| compound | symmetry | case | theory | remark | result | experiment |
|---|---|---|---|---|---|---|
| Pt7Co | I4/mmm | on the lattice of Rh7Co | hybrid DFT (HSE06) | - | calculated VBM–CBM gap 0.0 eV | - |
| wolframite-type GaTaO4 | - | (010) in-plane biaxial strain of -1% | DFT-PBEsol | - | electron band mass 0.91 m_e | - |
| CoPtNi2Si4 | I4mm, tetragonal | ordering with I4mm symmetry, 20% of pairs unlike | optB86b-vdW | - | DOS within ~0.4 eV of EF 0.368 states/eV per atom | - |
| In8P3Sb5 | Cm | Cm order with 54% unlike pairs | PET-OMat-S (machine-learned potential) | - | wavenumber of the lowest-lying optical phonon at the Brillouin zone centre (negative if imaginary) 32.82 1/cm | - |
| C18H14O2S2 | P-1, triclinic | at 2 GPa | PET-MAD-S 1.6+D3(BJ) (machine-learned potential) | without LO-TO splitting | highest-frequency Γ mode without LO–TO splitting 3216 1/cm | - |
| Ta3Al4 | Immm | - | PET-OMat-S (machine-learned potential) | without LO-TO splitting | highest-frequency Γ mode without LO–TO splitting 407 1/cm | - |
| inverse Heusler Mn2CoGe | - | (001)-plane biaxial strain: -2.25%, cell clamped out of plane | r²SCAN-L | doubtful | calculated VBM–CBM gap 0.0 eV | - |
| Mo2Cr2C3 | C2/m, monoclinic | - | hybrid DFT (HSE06) | doubtful: it includes the strain energy of another functional's geometry | formation energy 0.3 eV per atom | - |
| SrFeBi2O6 | R3, rhombohedral | +3% [0001] uniaxial strain | DFT (r2SCAN) | - | net spin moment 0.4 μB/atom | - |
| CdMoF6 | R-3, rhombohedral | - | DFT (LDA) | - | net spin moment 0.2 μB/atom | - |
| Li2SrSe2 | P-3m1, trigonal | - | DFT (r2SCAN) | - | calculated minimum direct band gap 3.782 eV | - |
| CaIn2Bi | P4/mmm, tetragonal | - | WC | - | average volume per atom 27 Å³ per atom | - |
| Sc2InAgSe4 | P2/m, monoclinic | - | DFT (r2SCAN) | - | formation energy -1.3 eV per atom | - |
| CrMn2Co | Fm-3m | - | rSCAN | doubtful: the run may have ended in a false, metastable or unconverged electronic or spin state | DOS within ~0.2 eV of EF 1.140 states/eV per atom; ⟨vF⟩ 1.941 10⁵ m/s; spin polarisation near the Fermi level 62.81 %; maximum local spin moment 3.390 μ_B | - |
| Al3B5N8 | P-6m2, hexagonal | - | DFT (LDA) | - | electron band mass 1.07 m_e | - |
| In5As3S3 | Pmm2, orthorhombic | (010) in-plane biaxial strain of +3.6% | hybrid DFT (HSE06) | - | average volume per atom 30 Å³ per atom | - |
| Cs4Au2BiP | Amm2, orthorhombic | - | TM | - | calculated VBM–CBM gap 0.9 eV | - |
| MgC2 | P42/mnm, tetragonal | (110) in-plane biaxial strain of +0.75% | mTASK | - | electron band mass 0.41 m_e | - |
| perovskite KNiF3 | Pm-3m, cubic | (001) in-plane biaxial strain of -1.5% | DFT (r2SCAN) | - | net spin moment 0.0 μB/atom | - |
| ordered TiV2Mo0.5W0.5Ge2 | Cm, monoclinic | at the lattice parameters of Ti2V4MoWSi4 | hybrid DFT (HSE06) | - | calculated VBM–CBM gap 0.0 eV | - |
| Hf4Pt2In5 | P2/m, monoclinic | - | DFT (r2SCAN) | - | average volume per atom 21 Å³ per atom | - |
| WTiSn2Te8 | C2/m, monoclinic | - | DFT (r2SCAN) | - | formation energy -0.2 eV per atom | - |
| C5H5Cl3Ti | P21/m, monoclinic | at 2 GPa | rVV10 | - | average volume per atom 13 Å³ per atom | C5H5Cl3Ti (P21/m) at ambient pressure: volume = 14.71 Å³/atom (296 K, diffraction) |
| RbK4CuBi2 | R-3m, rhombohedral | - | PET-MAD-S 1.6 (machine-learned potential) | - | B0 17 GPa | - |